DFT results

r²SCAN run on In₂PSb(112̄0) surface (R3m, rhombohedral), 6.6 Å film finished: EA = 4.54 eV
GGA-PBEsol run on WZ AlAs(112̄0) surface, 10.0 Å film finished: ionization energy = 5.47 eV; vs lab value: AlAs (F-43m): ionisation energy = 6 eV
PBE+D3(BJ) run on BAl₂P₂As (Imm2, orthorhombic) finished: computed min. direct gap = 1.412 eV
MACE-MPA-0 (machine-learned potential) run on AlIn₂Sb₃ (P3m1, trigonal), neutral Al vacancy (V(Al)), 24-atom cell, from the pure elements finished: formation energy E_f = 1.34 eV
GGA-PBEsol run on WTa₂Si₆(001) surface (C222, orthorhombic), 6.5 Å film finished: density of states within about 0.2 eV of the Fermi energy = 0.779 states/eV per atom
PBE+D3(BJ) run on LiSbSe₂ (P4/nmm, tetragonal) (remark: without LO-TO splitting) finished: highest optical phonon frequency at Γ = 254 cm-1
PBE0@PBE run on WMoO6 (Pm), sheet, 1 layer finished: computed band-gap energy = 3.44 eV
PBE+D3(BJ) run on InS (P6₃/mmc, hexagonal), nanosheet, 1 layer finished: mean NN distance = 2.531 Å, vertical distance between the top and bottom atoms = 5.189 Å, lattice constant a = 3.860 Å
RPBE run on Zn₂CdMgGe₂O₈ (Imm2, orthorhombic) (remark: doubtful: it includes the strain energy of another functional's geometry) finished: CdZnGeO₄–MgZnGeO₄ mixing energy (Imma endmembers as reference) = 13.04 meV atom⁻¹
HSE06@PBE run on CaO(001) surface, 9.6 Å film finished: computed band-gap energy = 4.29 eV; vs lab value: bulk CaO (Fm-3m): band gap = 6.9 eV (direct, from optical data)
GGA-PBE run on AlTi(101̄0) surface (P3̄m1, trigonal), 7.7 Å film finished: mean NN distance = 2.750 Å, geometric slab thickness excluding atomic radii = 5.679 Å, minimum interatomic distance = 2.733 Å
GGA-PBE run on GaAuMg₂Li₄ (R3m, rhombohedral) finished: lowest zone-center optical phonon frequency (negative if imaginary) = 61.89 cm-1
PBE+rVV10L run on ZrN(101̄0) surface (P6₃/mmc, hexagonal), 5.5 Å film finished: density of states within about 0.2 eV of the Fermi energy = 0.309 states/eV per atom
GGA-PBE run on chalcopyrite GaAgS₂ finished: computed min. direct gap = 1.036 eV; vs lab value: band gap = 2.73 eV
GGA-PBEsol run on WZnO₄, slab model of the (001) surface, about 7 Å thick, with Se for the outermost O finished: computed min. direct gap = 0.658 eV
GGA-PBEsol run on Li2Ag2Cl3Br (R3m), (11-20) surface, 3.8 Å film finished: ionization energy = 6.43 eV